Computed values

Compound	Space group	Case	Method	Remark	Result	experimental value
Li5TaO5	C2/m	+1.5% uniaxial strain along [100]	rVV10	-	calculated smallest direct gap 3.787 eV	-
Al12Sb3PAs8	Cm, monoclinic	+1.5% biaxial strain in the (001) plane	DFT (PBE)	-	lattice constant a 13.89 Å; lattice constant b 12.58 Å; lattice constant c 7.075 Å; density 3.611 g/cm³; mean distance to the nearest neighbour 2.502 Å; shortest distance from P to its first shell of neighbours 2.414 Å	-
TaNb5N6	Cm	+3% biaxial strain in the (001) plane	DFT-LDA	-	density of states within about 0.4 eV of the Fermi level 0.223 states/eV per atom	-
NiPS3	C2/m, monoclinic	-	PBE+D3(BJ)	-	lattice constant a 5.748 Å; lattice constant b 9.960 Å; lattice constant c 6.446 Å; density 3.498 g/cm³; mean distance to the nearest neighbour 2.112 Å; β of the conventional cell 107.1 °	a = 5.81 Å (on the paper's own axes)
Cu3Mg3P4	P-43m, cubic	-	PET-OMAD-S (machine-learned potential)	without LO-TO splitting	highest zone-center phonon frequency 358 cm-1	-
B2NP	P3m1, trigonal	at 1.5 GPa	r²SCAN+D3(BJ)	-	change in volume -3.024 %	-
tetragonal Ruddlesden-Popper Sr3Hf2O7	I4/mmm	at 1.5 GPa	DFT (r2SCAN)	-	hole mass (harmonic mean over directions) 1.386 m_e	-
Zr2CrSi6	C222, orthorhombic	-	r²SCAN+rVV10	doubtful: the average over energy may be far from the value at the Fermi level itself, and can even change the other way	density of states within about 0.2 eV of the Fermi level 0.304 states/eV per atom	-
ScNbO4	P-4m2, tetragonal	at 6 GPa	hybrid DFT (HSE06)	-	calculated band gap 3.32 eV	ScNbO4 (monoclinic wolframite-type, P2/c) at ambient pressure: band gap 4.8 eV (powder, UV-vis diffuse reflectance)
Ni3Ag3Bi2	Pm, monoclinic	-	DFT (r2SCAN)	doubtful: it includes the strain energy of another functional's geometry	formation energy 0.23 eV/atom	-
SnSiO4	F-43m	-	DFT (PBEsol)	-	shear modulus (Hill average) 22.70 GPa; Young's modulus (Hill average) 63.70 GPa; elastic constant C11 124.3 GPa; elastic constant C12 101.9 GPa; elastic constant C44 36.29 GPa	-
CdZnTe2	I-42d	-	DFT (r2SCAN)	-	volume 31.7 Å³/atom	-